Calculated properties

* Rb3(CO3)F (R-3c): r2SCAN (remark: without LO-TO splitting) top zone-centre optical mode 1396 cm^-1
* K3NiO2 (P42/mnm): r2SCAN (remark: without LO-TO splitting) top zone-centre optical mode 683 cm^-1
* LaAuIn (P-62m): r2SCAN (remark: without LO-TO splitting) top zone-centre optical mode 143 cm^-1
* SrSe2O5 (P-1): r2SCAN (remark: without LO-TO splitting) top zone-centre optical mode 885 cm^-1
* As2TeSe6 (C2/m): r2SCAN+rVV10 (remark: without LO-TO splitting) top zone-centre optical mode 270 cm^-1
* AgAuGa2O4 (P-6m2): r2SCAN (remark: without LO-TO splitting) top zone-centre optical mode 704 cm^-1
* SrMgCr2O8 (P-3m1): r2SCAN (remark: has imaginary modes; without LO-TO splitting) top zone-centre optical mode 997 cm^-1
* Ga2Te2S (Cc): r2SCAN+rVV10 (remark: without LO-TO splitting) top zone-centre optical mode 326 cm^-1
* CrB-type CaSi: r2SCAN (remark: without LO-TO splitting) top zone-centre optical mode 380 cm^-1; vs experiment: CaSi (Cmcm): highest zone-centre phonon = 355.9 cm⁻¹ (film, micro-Raman at room temperature)
* Ag3(AsO4)2 (P21/c): r2SCAN (remark: without LO-TO splitting) top zone-centre optical mode 827 cm^-1
* Eu7Cl2F12 (P-6): r2SCAN (remark: without LO-TO splitting) top zone-centre optical mode 370 cm^-1
* Ca3SF3 (R-3): r2SCAN (remark: without LO-TO splitting) top zone-centre optical mode 323 cm^-1
* Sr2BiNiO6 (I4/m): r2SCAN+U (remark: without LO-TO splitting) top zone-centre optical mode 621 cm^-1
* Na2O2 (P-62m): r2SCAN (remark: without LO-TO splitting) top zone-centre optical mode 861 cm^-1; vs experiment: highest zone-centre phonon = 794 cm⁻¹ (powder, Raman)
* kagome FeSn (P6/mmm): r2SCAN (remark: without LO-TO splitting) top zone-centre optical mode 264 cm^-1
* ScTaSi2O8 (I-4m2): r2SCAN (remark: without LO-TO splitting) top zone-centre optical mode 1048 cm^-1
* CsV3[BP2O8(OH)2]2·2H2O (C2/m): r2SCAN+U (remark: without LO-TO splitting) top zone-centre optical mode 3506 cm^-1
* Ni2PdF6 (P-31m): r2SCAN+U (remark: without LO-TO splitting) top zone-centre optical mode 490 cm^-1
* TaRu3 (P63/mmc): r2SCAN (remark: has imaginary modes; without LO-TO splitting) top zone-centre optical mode 231 cm^-1
* Bi6MnSe10 (R-3m): r2SCAN+rVV10 (remark: without LO-TO splitting) top zone-centre optical mode 187 cm^-1
* chalcopyrite LiAlTe2: r2SCAN+rVV10 (remark: without LO-TO splitting) top zone-centre optical mode 343 cm^-1
* Tm(HCO2)3 (R3m): r2SCAN (remark: without LO-TO splitting) top zone-centre optical mode 3080 cm^-1
* quadruple perovskite DyCu3Fe4O12 (Im-3): r2SCAN+U (remark: without LO-TO splitting) top zone-centre optical mode 610 cm^-1
* CoSF (P2/m): r2SCAN (remark: without LO-TO splitting) top zone-centre optical mode 420 cm^-1